Calculations on the (001) K2NiF4-type Ba$_{2}$SnO$_{4}$ surface (6.6 Å thin film) with PW91 yield a CBM depth below vacuum of 1.33 eV. With DFT-PBE, we obtain for the (10-11) surface of Li6TeO6 (R-3) (15.0 Å film) a CBM depth below vacuum of 2.24 eV. Calculations on a neutral missing Se atom (VSe) in a sheet of Se1 Te1 W1 (36 atoms per supercell) with DFT-PBEsol (remark: doubtful) yield a CBM depth below vacuum of 4.18 eV. With MS2, we obtain for the (10-10) hexagonal GaP surface (13.3 Å thin film) a CBM depth below vacuum of 3.84 eV. Measurements on GaP (cubic, F-43m) find an electron affinity of 4 eV. Calculations on a nanosheet of β-InSe (P6$_{3}$/mmc, hexagonal) (2-layer slab) with DFT-r2SCAN yield a CBM depth below vacuum of 4.42 eV. When InSe (layered, R3m) is measured, the electron affinity is 4.45 eV (few layers). With BLYP, we obtain for the (110) ordered In$_{0.5}$Al$_{0.5}$N surface (I-42d, tetragonal) (8.2 Å thin film) a CBM depth below vacuum of 3.96 eV. Calculations on the (110) Nb1 P1 surface (I4$_{1}$md, tetragonal) (8.3 Å thin film) with DFT-PBE yield a CBM depth below vacuum of 3.95 eV. With DFT (LDA), we obtain for a sheet of 3R-MoS2 (R3m) (4 layers) (remark: doubtful) a CBM depth below vacuum of 4.46 eV. When MoS2 (P63/mmc) is measured, the electron affinity is 4 eV.